Task: estimate the GGA-PBEsol result for tetragonal Sn2Mn (I4/mcm, No. 140).
Answer: length of lattice vector a 6.506 Å and cell length c 5.317 Å
Experimentally, Sn2Mn (I4/mcm) has a = 6.66 Å (tI12).

Task: estimate the optB86b-vdW result for hexagonal Bi3TeO9B (P6_3, No. 173).
Answer: length of lattice vector a 8.837 Å and cell length c 5.810 Å
As measured, Bi3TeO9B (P63) has a = 8.751, c = 5.898 Å (293 K, diffraction).

Task: estimate the BEEF-vdW result for pseudobrookite-type Ti2MgO5.
Answer: length of lattice vector a 3.751 Å, b 9.847 Å and cell length c 10.186 Å
Measurements on Ti2MgO5 (Cmcm) find a = 3.739, b = 9.719, c = 10.016 Å (powder XRD, on the paper's own axes).

Task: estimate the r²SCAN result for B2 AgSc (Pm-3m, No. 221).
Answer: length of lattice vector a 3.415 Å
Measurements on it find a = 3.412 Å (experimental lattice constant quoted from earlier work).